## Sc6Bi2SbSe3 (C2/m)
r²SCAN+D3(BJ)+SOC results
theoretical VBM–CBM gap: 0.00 eV

## BaSbO3 (C2/m)
PBEsol results
theoretical VBM–CBM gap: 0.54 eV
measured: BaSbO3 (breathing-distorted cubic perovskite, Fm-3m): smallest direct gap = 2.54 eV (powder, 300 K, diffuse reflectance spectroscopy)

## Pt2SnS2Se4 (C2/m), isolated sheet, 2 monolayers
HSE06+D3 results
theoretical VBM–CBM gap: 1.71 eV

## Bi2Y4AsTe (P2/m)
HSEsol results
theoretical VBM–CBM gap: 0.00 eV

## AlCu5Pt6(010) slab (Cmmm), 5.9 Å thick film
HSE06 results
theoretical VBM–CBM gap: 0.00 eV

## CuCo4Se8(001) slab (F-43m), 4.9 Å thick film
HSE06 results
theoretical VBM–CBM gap: 0.00 eV

## Sm2OS2(010) slab (P21/c), 3.5 Å thick film
PBEsol results
theoretical VBM–CBM gap: 0.00 eV

## WMoGeSi3 (Cmcm), (010) surface, 7.9 Å film
HISS results
theoretical VBM–CBM gap: 0.00 eV

## PoGa2Se4(100) slab (I4/m), 11.3 Å thick film
r2SCAN results
theoretical VBM–CBM gap: 1.21 eV

## Sc3GeTe2(010) slab (C2/c), 18.1 Å thick film
r2SCAN results
theoretical VBM–CBM gap: 0.00 eV

## MnRhP (Pnma), (001) surface, 10.5 Å film
HSE06 results
theoretical VBM–CBM gap: 0.00 eV

## Al2AuMg8(001) slab (Immm), 7.1 Å thick film
BEEF-vdW results
theoretical VBM–CBM gap: 0.00 eV

## ordered Mg0.25Cd0.5Zn0.25O (C2/m)
HISS results
theoretical VBM–CBM gap: 3.05 eV

## SnZrTe4(110) slab (Imma), 5.6 Å thick film
HSEsol results
theoretical VBM–CBM gap: 0.00 eV

## CuYAs2(100) slab (I4/mmm), 7.7 Å thick film
HSE06 results
theoretical VBM–CBM gap: 0.00 eV

## Fe5Ni7 (C2/m), (100) surface, 5.3 Å film
r2SCAN results
theoretical VBM–CBM gap: 0.00 eV